Simulation summary

* Ag2O3 (Fdd2), +1.6% uniaxial strain along [001]: HSE06@PBE calculated E$_g$^dir 1.884 eV
* InGa3S4 (P3m1), on the lattice of InGa3Se4: HSE06@PBE calculated E$_g$^dir 1.324 eV
* NaLiS2 (P63/mmc), +1.5% biaxial strain in the (0001) plane: GW (G0W0 from PBE) calculated E$_g$^dir 2.662 eV
* Li$_2$HfF$_6$ (P$\bar{3}$1m): HSE06@PBE calculated E$_g$^dir 10.20 eV
* Mg3PAs (Pmm2): HSE06@PBE calculated E$_g$^dir 2.025 eV
* Tl2As2SnS6 (P-3), +1.5% uniaxial strain along [0001], other dimensions held: HSE06@PBE calculated E$_g$^dir 1.796 eV [experiment: unstrained Tl2As2SnS6 (P-3): band gap = 1.68 eV (powder, diffuse reflectance)]
* α-quartz SiO$_2$ (P3$_2$21), +2% biaxial strain in (0001), no Poisson relaxation: HSE06@PBE calculated E$_g$^dir 7.872 eV [experiment: unstrained SiO2 (P42/mnm): optical gap = 8.75 eV (single crystal, 290 K, optical absorption threshold)]
* rhombohedral Al$_4$C$_3$: PW91 calculated E$_g$^dir 2.032 eV